When the Ag1 Al1 Y1 (10-10) surface (space group P-62m) (thickness t = 18.6 Å) is calculated with PBEsol, the density of electronic states g(E) within roughly 0.2 eV on either side of the Fermi level is 0.702 states/eV per atom. We ran r²SCAN on the Ga1 Rh3 (100) surface (space group I4/mmm) (thickness t = 3.8 Å) and found that its theoretical VBM–CBM gap is 0.00 eV. When a (001) slab of dilead trioxide (Pb2O3) (space group P21/c) (thickness t = 3.6 Å) is calculated with LDA, the IP is 5.92 eV. When a Ni substitutional on Pd (NiPd) in Au7 Pd1 (space group Fm-3m) (substitution level 1/4) is calculated with HSE06, the density of electronic states g(E) within roughly 0.4 eV on either side of the Fermi level is 0.240 states/eV per atom. We ran r²SCAN on a neutral Pt vacancy (next to 4 Co, 3 Fe and 5 Pt) in FeCoPt2 (space group Cm) (36-atom cell) (remark: doubtful: this method may have relaxed the cell to another structure than the given one) and found that its density of electronic states g(E) within roughly 0.4 eV on either side of the Fermi level is 0.605 states/eV per atom, its spin polarisation near the Fermi level is -52.92 %, its net spin magnetisation per cell is 53.16 μ_B and its largest local magnetic moment (spin contribution) is 3.320 μ_B. We ran r2SCAN+D3(BJ) on a neutral Pt vacancy defect (VPt) (site 2 of 3) in Pd1 Pt5 Se12 (space group C2/m) (pure-element reservoirs, 36-atom supercell) and found that its energy of formation is 3.18 eV. We ran HSE06 on the (100) surface of Mn2CrGeN (space group I4/mcm) (5.2 Å film) (remark: doubtful: it includes the strain energy of another functional's geometry) and found that its surface formation energy is 0.80 J m⁻². We ran HSE06 on a (100) slab of gadolinium sesquitelluride (Gd2Te3) (space group Pnma) (thickness t = 11.9 Å) and found that its largest local magnetic moment (spin contribution) is 7.088 μ_B. When the (001) surface of MoRu6Al5 (space group Immm) (12.7 Å film) is calculated with HSE06, the density of electronic states g(E) within roughly 0.2 eV on either side of the Fermi level is 0.382 states/eV per atom. We ran HISS on a Re substitutional on Ti (ReTi) in NiAs-type titanium(II) selenide (substitution level 1/18) and found that its density of electronic states g(E) within roughly 0.4 eV on either side of the Fermi level is 0.399 states/eV per atom. We ran PBEsol on the F6 Hg1 Pb2 (110) surface (space group Immm) (thickness t = 10.0 Å) and found that its electron affinity χ is 4.02 eV. When TaCu2Al (space group P4/mmm) is calculated with HSE06, the density of electronic states g(E) within roughly 0.4 eV on either side of the Fermi level is 0.383 states/eV per atom. When a neutral native Mg interstitial (Mg_i) in Ga1 In2 Mg5 (space group C2/m) (pure-element reservoirs, 32-atom supercell) is calculated with PBEsol, the energy of formation is 0.89 eV. When the Pd1 V1 (110) surface (space group Pnma) (thickness t = 5.9 Å) is calculated with SevenNet-l3i5 (machine-learned potential), the surface formation energy is 1.65 J m⁻². When the Hf6 Ni1 Se2 (10-10) surface (space group P-62m) (thickness t = 6.3 Å) is calculated with PBEsol, the theoretical VBM–CBM gap is 0.00 eV. Measurements on GeN2 (Pa-3) find a = 4.67 Å. We ran r²SCAN on pyrite-type GeN2 and found that its unit cell dimension a is 4.683 angstrom.